First-principles data

Ta-Pt-Al compound TaPtAl₂ (I4/mmm, #139) by DFT (PBE) => atomic volume 15.9 Å3/atom
vacancy-ordered double perovskite Cs₂SnCl₆ by DFT (PBE) => atomic volume 34.5 Å3/atom; vs expt.: volume = 30.77 Å³/atom (diffraction)
HfSn₃Se₂S₆ (C2/m, #12) by r2SCAN+D3(BJ) => atomic volume 23.8 Å3/atom
Zn₈La₄C₄As₃P (I4mm, #107) by MACE-MPA-0 (machine-learned potential) => atomic volume 18.9 Å3/atom
LaSi2 (Fddd) by MACE-MPA-0 (machine-learned potential) => atomic volume 21.4 Å3/atom
fcc Li by DFT (PBE) => atomic volume 20.8 Å3/atom; vs expt.: volume = 21.35 Å³/atom (diffraction)
scandium niobium carbide ScNbC₂ (R-3m, #166) by DFT (PBE) => atomic volume 11.8 Å3/atom
CrB-type NbB by DFT (PBE) => atomic volume 11.5 Å3/atom; vs expt.: volume = 11.39 Å³/atom (diffraction)
hcp Au by DFT (PBE) => atomic volume 18.0 Å3/atom; vs expt.: volume = 17.77 Å³/atom (diffraction)
lanthanum gallium oxide LaGaO₃ (Imma, #74) by r2SCAN+D3(BJ) => atomic volume 11.7 Å3/atom; vs expt.: LaGaO3 (Pnma): volume = 11.78 Å³/atom (diffraction)
Mg₃CdH₂F₆ (C2/m, #12) by SevenNet-0 (machine-learned potential) => atomic volume 13.2 Å3/atom
Al₂SiO₅ (Cmcm, #63) by DFT (LDA) => atomic volume 9.1 Å3/atom; vs expt.: Al2SiO5 (P-1): volume = 9.17 Å³/atom (diffraction)
rocksalt NaBr by DFT (PBEsol) => atomic volume 25.9 Å3/atom; vs expt.: volume = 26.64 Å³/atom (diffraction)
yttrium indium phosphide YInP₂ (R-3m, #166) by PET-OMat-S (machine-learned potential) => atomic volume 22.1 Å3/atom
Co-Fe compound CoFe (Cmmm, #65) by MEAM (force field) => atomic volume 11.4 Å3/atom; vs expt.: CoFe (Pm-3m): volume = 11.66 Å³/atom (diffraction)
Mg₃SiO₅ (P4/nmm, #129) by rigid-ion Morse (force field) => atomic volume 10.7 Å3/atom
cubic KBH4 (F-43m) by DFT (LDA) => atomic volume 10.7 Å3/atom; vs expt.: KBH4 (P42/nmc): volume = 12.01 Å³/atom (diffraction)
TiSi3C4 (P3m1) by PET-OMAD-S (machine-learned potential) => atomic volume 11.0 Å3/atom
Zn₄SSe₂Te (P3m1, #156) by DFT (PBE) => atomic volume 24.1 Å3/atom
In₄AlP₄Sb (I-4, #82) by PBEsol+D3 => atomic volume 25.7 Å3/atom
Al-Cu compound Al₂Cu (P2/m, #10) by PET-OMat-S (machine-learned potential) => atomic volume 14.5 Å3/atom; vs expt.: Al2Cu (I4/mcm): volume = 14.96 Å³/atom (diffraction)
B20 MnSi (P213) by PET-OMat-S (machine-learned potential) => atomic volume 11.6 Å3/atom; vs expt.: volume = 11.82 Å³/atom (diffraction)
Cu₃VSe₂S₂ (Cmm2, #35) by DFT (PBE) => atomic volume 21.2 Å3/atom
L12 TiZn₃ (Pm-3m, #221) by DFT (PBEsol) => atomic volume 14.3 Å3/atom; vs expt.: volume = 15.20 Å³/atom (diffraction)
ordered In₀.₅Ga₀.₅N (Pmc2₁, #26) by SevenNet-0 (machine-learned potential) => atomic volume 13.8 Å3/atom
LaTeO (Cmce, #64) by DFT (PBE) => atomic volume 23.9 Å3/atom
iron fluoride FeF₂ (P4₂/mnm, #136) by DFT (PBEsol) (remark: not the ground state) => atomic volume 11.7 Å3/atom; vs expt.: volume = 12.16 Å³/atom (diffraction)
K-Zn-Ga compound KZn₂Ga₂ (P4/nmm, #129) by DFT (PBE) => atomic volume 22.1 Å3/atom
iridium nickel silicide Ir₂NiSi₆ (Immm, #71) by DFT (LDA) => atomic volume 14.3 Å3/atom
PdPtSe₂S₂ (P-1, #2) by DFT (PBEsol) => atomic volume 21.0 Å3/atom
W-Ta-Mo compound W₂TaMo (Ama2, #40) by DFT (r2SCAN) => atomic volume 16.7 Å3/atom
titanium tin oxide TiSnO₄ (I-4m2, #119) by DFT (LDA) => atomic volume 12.3 Å3/atom